First-principles data

WC run on orthorhombic Pb2SbNbO6 [Pmm2] (remark: doubtful: it includes the strain energy of another functional's geometry) finished: formation energy = -1.74 eV atom⁻¹
LDA run on Ti2CN [Pmm2], +2.4% biaxial strain in the (100) plane, other dimensions held finished: density of electronic states g(E) within roughly 0.2 eV on either side of the Fermi level = 0.783 states/eV per atom, Fermi-surface average of vF = 2.127 10⁵ m/s
PBEsol run on Al2S3 [Cc] (remark: doubtful) finished: average electron effective mass = 0.29 m0
PBE run on CdHgZnSe3 [P3m1] finished: average volume per atom = 28.0 Å³/atom
PBEsol run on Mg6N2PSb [P4/mmm] finished: C13 = 47.41 GPa, C33 = 170.8 GPa, C44 = 76.44 GPa
LDA run on monoclinic In3Ga2AlP6 [Cm] finished: calculated minimum direct band gap = 0.913 eV
PBEsol run on tetragonal BaSrHf2O6 [P4/mmm], P4/mmm order with 67% unlike pairs finished: configurational energy relative to the ordered P4/mmm structure containing 33% unlike pairs = 2.016 meV per atom
PBEsol run on monoclinic SnGeSi [C2/m], -0.5% biaxial strain in the (001) plane finished: average volume per atom = 25.1 Å³/atom
PBEsol+D3 run on zinc-blende ZnS [F-43m] finished: average volume per atom = 18.7 Å³/atom [experiment: volume 19.78 Å³/atom (diffraction)]
GFN1-xTB (tight binding) run on Pb4SnSe5 [I4/mmm], +1.6% biaxial strain in the (001) plane, other dimensions held finished: energy difference ΔE with respect to the unstrained lattice = 11.37 meV per atom, average in-plane stress (σxx + σyy)/2 (tensile > 0) = 4.328 GPa
LDA run on trigonal BiGe2InTe5 [P3m1] finished: average volume per atom = 28.7 Å³/atom
HSE06 run on GeSiCS, two-dimensional (2D) nanosheet (remark: doubtful) finished: EA = 2.93 eV